Calculated properties

LC-ωPBE predicts that B2NP in P3m1 (+3% biaxial strain in the (11-20) plane, other dimensions held) has a calculated smallest direct gap of 6.543 eV.
hybrid DFT (HSE06) predicts that cubic Cu7Zn in Fm-3m, cubic (remark: doubtful: it includes the strain energy of another functional's geometry) has an energy of formation of 0.0 eV per atom.
HSEsol predicts that trigonal Cd3MgSeTe3 in P3m1, trigonal has a calculated smallest direct gap of 1.366 eV, a hole mass (harmonic mean over directions) of 0.309 m_e, a shear modulus (Hill average) of 14.43 GPa, a Young's modulus (Hill average) of 39.08 GPa, an elastic constant C11 of 65.00 GPa and an elastic constant C12 of 36.61 GPa.
DFT (PBEsol) predicts that In4GaP3As2 in Imm2 has a lowest optical phonon at the zone centre (negative if imaginary) of 43.55 cm⁻¹, a mean lattice thermal conductivity at 300 K of 17.41 W/(m K) and a mean lattice thermal conductivity at 300 K with a single isotope of each element of 17.48 W/(m K).
HSE03 predicts that MgMnCo2 in P4/mmm (remark: doubtful: it relaxed to a cell whose proportions differ from the given one's by over 8%) has an elastic constant C13 of 42.84 GPa, an elastic constant C33 of 116.2 GPa, an elastic constant C44 of 62.73 GPa, a largest spin moment on one atom of 4.117 μB, a Poisson's ratio (Hill average) of 0.211 and a longitudinal speed of sound in a polycrystal of 4.955 km/s.
SOGGA11 predicts that monoclinic Hf2N2Se in C2/m, monoclinic has a volume of 15 Å³ per atom.
PET-OMAD-S (machine-learned potential) predicts that rhombohedral Al4C3 ([11-20] axis strained uniaxially by -2.4%) has a volume of 11 Å³ per atom. As measured, unstrained Al4C3 (R-3m) has a volume of 11.42 Å³/atom (diffraction).
r²SCAN+D3(BJ)-ATM gives Sr2PtO4 in Cmmm a hole mass (harmonic mean over directions) of 1.465 m_e.
WC predicts that orthorhombic GaLiSeS in I212121, orthorhombic has a hole mass (harmonic mean over directions) of 0.508 m_e and an energy of mixing from LiGaS2 and LiGaSe2 in the I-42d structure of 3.230 meV/atom.
DFT (PBEsol) gives tetragonal W3Nb in P4/mmm, tetragonal a longitudinal speed of sound in a polycrystal of 5.271 km/s, a transverse speed of sound in a polycrystal of 2.795 km/s and an elastic Debye temperature of 368.6 K.
DFT (PBEsol) gives tetragonal SnV2 in I4/mmm, tetragonal (biaxially strained by -2% in the (100) plane) a lowest optical phonon at the zone centre (negative if imaginary) of 187.0 cm⁻¹.
DFT (PBEsol) gives orthorhombic Rh5Ti in Cmmm, orthorhombic (at 5 GPa) (remark: without LO-TO splitting) a top optical phonon of 271 cm⁻¹.
DFT (PBEsol) gives tetragonal VHf3CN2 in I4mm, tetragonal a density of states within about 0.2 eV of the Fermi level of 0.474 states/eV per atom, a shear modulus (Hill average) of 125.5 GPa, a Young's modulus (Hill average) of 318.4 GPa, an elastic constant C11 of 414.0 GPa, an elastic constant C12 of 154.5 GPa and an elastic constant C13 of 116.1 GPa.
rVV10 predicts that rhombohedral Ge3BiGaTe6 in R3m, rhombohedral (remark: without LO-TO splitting) has a top optical phonon of 176 cm⁻¹.
PBEsol+D4 predicts that tetragonal MgRbH2F in P4/mmm, tetragonal (+2.25% [110] uniaxial strain, lateral dimensions fixed) has a lowest optical phonon at the zone centre (negative if imaginary) of 145.0 cm⁻¹, a mean electronic relative permittivity of 3.140 and a long-wavelength refractive index (mean over directions) of 1.772.
PBEsol+D3(BJ) gives tetragonal SnIn2ZnP4 in I-42m, tetragonal a mean electron mass of 0.07 electron masses.
DFT (r2SCAN) predicts that bcc Na (biaxially strained by -1.5% in the (111) plane) has a lattice constant a of 4.200 Å, a mean distance to the nearest neighbour of 3.615 Å and a shortest distance from Na to its first shell of neighbours of 3.615 Å. When unstrained Na (bcc, Im-3m) is measured, a = 4.28 Å (298 K).
hybrid DFT (HSE06) gives trigonal PtZr2S2Se4 in P3m1, trigonal a calculated band gap of 0.7 eV.
r²SCAN+rVV10 gives monoclinic SnGa2Al2Sb2Te in C2, monoclinic a calculated band gap of 0.9 eV.
hybrid DFT (HSE06) predicts that cubic VAg3Te4 in P-43m, cubic has a lattice constant a of 6.495 Å, a density of 5.362 g/cm³, a mean distance to the nearest neighbour of 2.638 Å, a shortest distance from Ag to its first shell of neighbours of 2.743 Å and a longest distance from Ag to its first shell of neighbours of 2.743 Å.
DFT (r2SCAN) gives GaAl3N4 in R3m a density of 4.023 g/cm³, a mean distance to the nearest neighbour of 1.895 Å, a lattice constant a of 3.113 Å, a lattice constant c of 30.50 Å and a mean distance from the N site to its 4 nearest neighbours of 1.907 Å.
DFT (PBEsol) predicts that tetragonal Al6CuRh in P4/mmm, tetragonal has a volume of 14 Å³ per atom.
DFT (PBEsol) predicts that Sr2AuP in R-3m has a volume of 30 Å³ per atom.
PET-OMat-S (machine-learned potential) gives NbPtCu4 in F-43m a lowest optical phonon at the zone centre (negative if imaginary) of 87.69 cm⁻¹.
SevenNet-l3i5 (machine-learned potential) predicts that orthorhombic PtCoRuV in Pmmm, orthorhombic (remark: doubtful: the cell and its end members may not have kept one structure) has an energy of mixing from VRuPt2 and VRuCo2 in the P4/mmm structure of -24.45 meV/atom.
DFT (PBEsol) gives orthorhombic W3NbCN3 in Amm2, orthorhombic a lowest optical phonon at the zone centre (negative if imaginary) of 128.5 cm⁻¹, an electron-phonon coupling constant λ of 0.597 and an electrons' mean free path at 300 K of 5.651 nm.
MACE-MPA-0 (machine-learned potential) gives monoclinic Hf3SrBaS8 in Cm, monoclinic a lowest optical phonon at the zone centre (negative if imaginary) of 52.26 cm⁻¹.
DFT (r2SCAN) predicts that rhombohedral TlSmSe2 in R-3m, rhombohedral has a net moment of 1.3 μB per atom.
r²SCAN+rVV10 predicts that rhombohedral PbTiScNaO6 in R3, rhombohedral has a volume of 12 Å³ per atom.
mBEEF predicts that tetragonal RuBaAs in P4/nmm, tetragonal has an energy of formation of -0.8 eV per atom.
WC gives Au2CrO2 in P-3m1 (+1% biaxial strain in the (0001) plane) a calculated band gap of 0.0 eV.
DFT (PBEsol) predicts that rhombohedral IrKSe2 in R-3m, rhombohedral has an energy of formation of -0.6 eV per atom.